Computed values

r²SCAN gives RbMgSb (P4/nmm) a volume of 34.1 Å³/atom.
HSE06+D3(BJ) predicts that alpha-selenium dioxide (+1.5% shear strain between [110] and [001]) has a computed smallest direct gap of 5.455 eV, an energy relative to the unstrained cell of 0.090 meV/atom and a shear stress of 0.131 GPa.
r2SCAN+SOC predicts that C40 tantalum digermanide (at 20 GPa) has a density of states within about 0.2 eV of the Fermi level of 0.331 states/eV per atom.
HSE06 predicts that ordered Na2AuP0.5As0.5 (Amm2) has a formation energy of -0.52 eV/atom.
r²SCAN predicts that SrGa2O4 (P21) has a volume of 14.5 Å³/atom. Experiment gives SrGa2O4 (P21/c) a volume of 14.42 Å³/atom (diffraction).
BEEF-vdW gives Ir7W (Fm-3m) a Poisson's ratio (Hill average) of 0.234, a longitudinal speed of sound in a polycrystal of 5.352 km/s, a transverse speed of sound in a polycrystal of 3.154 km/s and an elastic Debye temperature of 424.2 K.
SCAN gives Ti2Se (P63/mmc) a density of states within about 0.2 eV of the Fermi level of 0.653 states/eV per atom.
PBEsol+DMFT gives BaCa2LaNi (P4/mmm) a computed band gap of 0.00 eV.
HSE12s gives YScC (P2/m) a volume of 20.4 Å³/atom.
r²SCAN predicts that Al2Na2Po3Te (Fmm2) has a mean electron effective mass of 0.28 m_e.
SevenNet-l3i5 (machine-learned potential) predicts that B2NP (R3m) has a formation energy of -0.38 eV/atom.
r2SCAN+SOC gives BiLi3S4 (I-42m) a hole mass (harmonic mean over directions) of 0.667 m_e.